Calculated properties

DFT (r2SCAN) gives a (001)-oriented surface of B1 HfC (11.6 Å thick film) a WF of 4.18 eV. Measurements on HfC (Fm-3m) find a work function of 3.4 eV.

DFT (PBEsol) gives a (001)-oriented surface of rock-salt TiN (Fm-3m) (8.5 Å thick film) a WF of 2.90 eV. Measurements on TiN (Fm-3m) find a work function of 3.74 eV.

PW91 predicts that a (001)-oriented surface of tetragonal WSi2 (15.6 Å thick film) has a WF of 4.52 eV. Experimentally, WSi2 (I4/mmm) has a work function of 4.7 eV (300 K).

vdW-DF-cx predicts that a (11-20)-oriented surface of ZrTiCS (R3m) (8.4 Å thick film) has a WF of 3.21 eV.

DFT (r2SCAN) predicts that a (110)-oriented surface of MgIr2Si (Fm-3m) (6.3 Å thick film) has a WF of 4.42 eV.

DFT (PBE) gives the (100) surface of TiNbGe2Si2 (C2) (6.4 Å film) a WF of 4.21 eV.

PW91 gives a (110)-oriented surface of AgCd (Pm-3m) (7.0 Å thick film) a WF of 4.25 eV.

DFT (PBE) gives a (100)-oriented surface of W2Mo3 (C2/m) (3.5 Å thick film) a WF of 4.25 eV.

DFT (PBEsol) gives the (0001) surface of WMo3 (R-3m) (5.5 Å film) a WF of 4.14 eV.

DFT (LDA) predicts that a (101) film of NiCu (about 8 Å thick ({111} on the underlying cubic axes), with Al for the outermost Cu) has a WF of 5.00 eV.

DFT (PBEsol) predicts that a (010)-oriented surface of Ti2HfCN2 (Imm2) (4.3 Å thick film) has a WF of 2.81 eV.

DFT (PBEsol) gives a (010)-oriented surface of ZrTi3N4 (C2/m) (4.6 Å thick film) a WF of 3.15 eV.

PBE+D3(BJ) predicts that a sheet of 1T-VTe2 (P-3m1) (2 layers) has a WF of 4.58 eV. Measurements on VTe2 (P-3m1) find a work function of 4.7 eV (film, 1 layer, (001) face, 300 K, synchrotron photoemission).

DFT (PBEsol) gives a (100)-oriented surface of rutile VO2 (11.5 Å thick film) a WF of 5.71 eV. In the lab, VO2 (P21/c) shows a work function of 4.81 eV.

rev-vdW-DF2 predicts that a (100) surface slab of ZrO2 (~7 Å thick, outermost O replaced by S) has a WF of 4.56 eV.

DFT (LDA) predicts that the (010) surface of TiMoSi2 (P21/m) (7.9 Å film) has a WF of 4.78 eV.

DFT (PBEsol) predicts that a (111)-oriented surface of fluorite-type PtIn2 (3.7 Å thick film) has a WF of 3.99 eV.

DFT (PBE) gives the (110) surface of Li2AgPd (Fm-3m) (8.4 Å film) a WF of 3.31 eV.

DFT (LDA) gives a (11-20)-oriented surface of AuCu2 (P-3m1) (6.8 Å thick film) a WF of 5.04 eV.

DFT (PBEsol) gives a (110)-oriented surface of TiWCr2C2 (P4mm) (8.5 Å thick film) (remark: doubtful) a WF of 4.63 eV.

DFT (LDA) predicts that a (010)-oriented surface of HfWO4 (Cmmm) (3.5 Å thick film) has a WF of 5.00 eV.

PBE+D3(BJ) predicts that a Pb substitutional on Sb (Pb_Sb) in a sheet of InSbTe3 (x_Pb = 14.3%) (remark: doubtful) has a WF of 4.93 eV.

DFT (PBE) predicts that a neutral Sb-site vacancy (V_Sb) (next to 1 Se and 5 Te) in a sheet of Bi2Sb2Se3Te3 (supercell of 20 atoms) (remark: doubtful) has a WF of 5.61 eV.

DFT (PBEsol) gives a (100)-oriented surface of Ti2PtNiSi2 (Pmn21) (3.7 Å thick film) a WF of 4.46 eV.